How well do first-principles methods describe alpha-AgSbS2 (C2/c)?

Volume. Experiment gives 23.17 Å³/atom (diffraction). Calculations give 24.72 Å³/atom with MACE-MPA-0 (machine-learned potential), 22.13 Å³/atom with PET-OMAD-S (machine-learned potential), 23.44 Å³/atom with r²SCAN+D4, 23.22 Å³/atom with r²SCAN+rVV10, 24.68 Å³/atom with DFT-PBE, 24.87 Å³/atom with hybrid DFT (HSE06), 22.15 Å³/atom with DFT-PBEsol, 24.55 Å³/atom with PET-OMat-S (machine-learned potential), 23.54 Å³/atom with the RPA on the volume (on r²SCAN's orbitals) and 24.27 Å³/atom with DFT (r2SCAN).

Density. In the lab it is 5.36 g/cm³ (miargyrite) and 5.2 g/cm³ (miargyrite). Calculations give 5.02 g/cm³ with DFT (r2SCAN), 4.9 g/cm³ with hybrid DFT (HSE06), 4.93 g/cm³ with DFT-PBE, 5.18 g/cm³ with derived from the RPA on the volume (on r²SCAN's orbitals), 5.2 g/cm³ with r²SCAN+D4 and 5.25 g/cm³ with r²SCAN+rVV10.

Band gap. Measurements give 1.7 eV (miargyrite). Calculations give 2.03 eV with hybrid DFT (HSE06), 1.74 eV with mBJ, 1.95 eV with TASK, 2.03 eV with DD-r²SCANH with spin-orbit coupling, 1.52 eV with r²SCAN+D4, 1.35 eV with DFT-PBE, 2.16 eV with HSE06@PBE, 2.27 eV with GW (G0W0 from r²SCAN), 1.48 eV with r²SCAN+rVV10, 1.08 eV with DFT-PBEsol, 1.96 eV with HSE06 with spin-orbit coupling, 2.08 eV with DD-RSH-CAM with spin-orbit coupling, 1.27 eV with PBEsol+D3 and 1.60 eV with DFT (r2SCAN).